| Formula | Symmetry | System | expt. | Functional | Remark | Result |
|---|---|---|---|---|---|---|
| Ca3Ag3AsP2 | P-62c | - | - | DFT-r2SCAN | - | density 5.253 g/cm³; mean distance to the nearest neighbour 2.770 Å; lattice constant a 7.095 Å; lattice constant c 8.422 Å |
| zinc-blende SiGe | - | - | - | Tersoff (force field) | - | energy relative to the Cm structure 1.49 meV/atom |
| SrMgS2 | R-3m, #166 | - | - | LAK | - | volume 23 Å³/atom |
| LaRhGe3 | I4mm, #107 | +3% biaxial strain in the (110) plane | - | DFT-PBEsol | - | volume 20 Å³/atom |
| Mg2Cu3O5 | Imm2 | - | - | SevenNet-0 (machine-learned potential) | - | formation energy -1.3 eV/atom |
| NbMnC | I-4m2, #119 | - | - | DFT-PBEsol | - | volume 12 Å³/atom |
| aluminum nitride | F-43m, #216 | - | AlN (F-43m): smallest direct gap 5.93 eV (film, spectroscopic ellipsometry) | GW (G0W0@PBE) | - | calculated smallest direct gap 5.417 eV |
| BiGe2SbS5 | - | free-standing 2D crystal | - | SCAN | doubtful | ionization energy 5.7 eV |
| HfTi3N4 | C2/m, #12 | +2.4% biaxial strain in the (100) plane | - | SevenNet-0 (machine-learned potential) | - | energy relative to the unstrained cell 12.63 meV/atom; mean in-plane stress, positive in tension 8.473 GPa |
| SrH4O3 | Pmc21, #26 | +1.6% biaxial strain in the (100) plane | - | PBE+D3(BJ) | - | volume 10 Å³/atom |
| PbSc2ZrO6 | R32 | at 4 GPa | - | DFT-PBEsol | - | change in volume -2.692 % |
| HfSSe | P3m1, #156 | +1.5% uniaxial strain along [1-100], other dimensions held | - | PBE+D3(BJ) | - | mean distance to the nearest neighbour 2.581 Å; shortest distance from S to its first shell of neighbours 2.537 Å; longest distance from S to its first shell of neighbours 2.546 Å |
| hafnium titanate | Pc, #7 | -0.5% biaxial strain in the (010) plane | - | PET-OMat-S (machine-learned potential) | - | energy relative to the unstrained cell 0.698 meV/atom; mean in-plane stress, positive in tension -2.071 GPa |
| TiSi2O6 | C2/c, #15 | - | - | DFT-PBE | - | lattice constant a 9.749 Å; lattice constant b 8.827 Å; lattice constant c 5.370 Å; density 3.059 g/cm³; mean distance to the nearest neighbour 1.659 Å; β of the conventional cell 110.0 ° |
| Ga3Al2PAs4 | R3m, #160 | +2% uniaxial strain along [0001] | - | MACE-MPA-0+D3(BJ) (machine-learned potential) | - | volume 23 Å³/atom |
| Cu4MgSn | P-6m2 | at 10 GPa | - | WC | - | calculated band gap 0.0 eV |